crystal	space group	method	bulk modulus B_0 [GPa]	observed
Cu₄MgP₂	P4₂/mnm	r²SCAN	117	-
Ba₅O₁₂Zr₄	I4/mmm	r²SCAN	121	-
V9W5Se24	Pmm2	r²SCAN	56	-
LaYO3	R-3	r²SCAN	125	-
As₂Co₄Ge₂KLa	P4/mmm	r²SCAN	52	-
As₃Si₈Sr	C2/m	r²SCAN	59	-
ordered Hf₀.₅Ti₀.₅O₂	C2/c	r²SCAN	178	Hf0.5Ti0.5O2 (columbite-type (alpha-PbO2), disordered cations, Pbcn): bulk modulus = 147 GPa (ceramic, 300 K, high-pressure x-ray diffraction)
Ca₅La₂O₈	Immm	r²SCAN	96	-
LaMo₂O₉Sb	C2/c	r²SCAN	42	-
ordered ZrNbSi₂SbSe₀.₇₅S₀.₂₅	P4mm	r²SCAN	93	-
anatase (titanium dioxide)	-	r²SCAN	199	bulk modulus = 190 GPa (anatase, 298 K, isothermal)
As₈Bi₁₄MoS₁₂Y	Cm	r2SCAN+rVV10	42	-